Calculated properties

Ba7Ca2Mn5O20 (space group C2) was studied in r2SCAN+U, where its volume equals 14.8 Å³ per atom. Within r2SCAN+U, K2FeGeO4 (space group I-4) is found to have a volume of 15.2 Å³ per atom. AlSnGeSb (space group R3m) was studied in r2SCAN+rVV10, where its volume equals 28.8 Å³ per atom. Ni4Be2GeSi (space group P4/mmm) was studied in r²SCAN, where its volume equals 10.2 Å³ per atom. Within r2SCAN+rVV10, Tl2SrPbSi2Te6 (space group P-31c) is found to have a volume of 35.8 Å³ per atom. Within PBEsol, Cu3Ga (space group I4/mmm) is found to have a volume of 12.0 Å³ per atom. Within r²SCAN, Zr4NbN5 (space group I4/m) is found to have a volume of 11.8 Å³ per atom. 2H-WS2 was studied in rev-vdW-DF2, where its volume equals 18.0 Å³ per atom. When it is measured, the volume is 17.68 Å³/atom (diffraction).